Computed values

At the r²SCAN level, CuSn2 (space group Pnnm) shows a V/N of 22.3 A^3/atom. At the PET-OMat-S (machine-learned potential) level, Cd5S2Te3 (space group R3m) shows a G_Hill of 13.89 GPa, an E_VRH of 37.30 GPa, a C11 of 62.10 GPa, a C12 of 29.41 GPa, a C13 of 25.80 GPa and a C33 of 69.30 GPa. At the GGA-PBEsol level, TaNi2Si2 (tantalum nickel silicide) (space group I4/mmm) shows a V/N of 12.6 A^3/atom. Measurements on unstrained CdO (Fm-3m) find a volume of 12.94 Å³/atom (diffraction). At the HISS level, B1 cadmium(II) oxide (-0.8% (001) biaxial strain) shows a V/N of 12.7 A^3/atom. According to GGA-PBEsol, Ba2AuO2Cl (space group R-3m) has a G_Hill of 14.15 GPa, an E_VRH of 38.58 GPa, a C11 of 73.90 GPa, a C12 of 43.00 GPa and a C13 of 32.37 GPa. According to r²SCAN, LiTiRhPb intermetallic (space group F-43m) has a V/N of 16.1 A^3/atom. According to optPBE-vdW, CsCuSe (space group Cmcm) (+2.4% uniaxial strain along [100], other dimensions held) has a lowest zone-center optical phonon frequency (negative if imaginary) of 21.16 cm^-1. At the BLYP level, WGe2 (tungsten digermanide) (space group I4/mmm) (uniaxially strained by +1% along [110]) shows a lowest zone-center optical phonon frequency (negative if imaginary) of 129.1 cm^-1. According to r²SCAN, TaNbAsSb (space group Pc) has a V/N of 19.4 A^3/atom. At the r2SCAN-L level, Au2CuAl (space group Cmmm) (remark: doubtful: it includes the strain energy of another functional's geometry) shows an E_f of -0.18 eV atom⁻¹. According to HSE, TiNbCN (space group P-3m1) has an average DOS within approximately ±0.2 eV of the Fermi level of 0.200 states/eV per atom. According to SevenNet-0 (machine-learned potential), Sc2HfO (scandium hafnium oxide) (space group Cmmm) has a V/N of 17.7 A^3/atom. According to r2SCAN+D3(BJ), InSe (indium monoselenide) (space group C2/m) (uniaxially strained by -3% along [001]) (remark: doubtful: it relaxed to a cell whose proportions differ from the given one's by over 8%) has a V/N of 26.4 A^3/atom. According to evGW@r2SCAN, NaHgBiF6 (sodium mercury bismuth fluoride) (space group P3) has a computed direct gap E_g,dir of 7.120 eV. According to TASK, Cd4ZnS3Te2 (space group R3m) has a CBM effective mass of 0.18 m0. According to r²SCAN, Nb2ZnC (niobium zinc carbide) (space group P63/mmc) has a ρ(300 K) of 57.1 micro-ohm cm. At the GGA-PBEsol level, Ti6Si2P (space group P-62m) shows a bulk modulus K of 158 GPa. At the DFT-LDA level, BiSbOS2 (space group P4/nmm) (+1.5% (001) biaxial strain) shows a V/N of 20.4 A^3/atom. According to HSEsol, Na3O4F (space group I4/mmm) has a computed band-gap energy of 0.00 eV. According to r²SCAN, In4AlAsN2Sb2 (space group Cm) has a mean nearest-neighbour (NN) distance of arsenic for a coordination number of 4 of 2.578 Å and a mean nearest-neighbour (NN) distance of nitrogen for a coordination number of 4 of 2.202 Å. In the lab, Mg3BN3 (tetragonal, high-pressure phase) shows a density of 2.8 g/cm³ (calculated from lattice parameters). According to r²SCAN, Mg3BN3 (magnesium boron nitride) (space group P4/mmm) (5 GPa) has a unit-cell parameter a of 3.038 Å, a lattice parameter c of 7.758 Å, a ρ of 2.916 g/cm³, an avg. NN distance r_NN of 1.735 Å, a shortest Mg–X distance (X in the first shell) of 1.997 Å and a longest Mg–neighbour distance in the first coordination sphere of 2.217 Å. At the r2SCAN+D3(BJ)-ATM level, In4GaP4As (space group I-4m2) (at 0.5 GPa) shows a computed band-gap energy of 0.98 eV. According to GGA-PBEsol, Sc2PC (space group R-3m) (on the lattice of Sc2PO) has a ρ(300 K) of 13.3 micro-ohm cm. At the GGA-PBEsol level, ZrCuGa2 intermetallic (space group P4/mmm) (1.5 GPa) shows a lowest zone-center optical phonon frequency (negative if imaginary) of 98.16 cm^-1.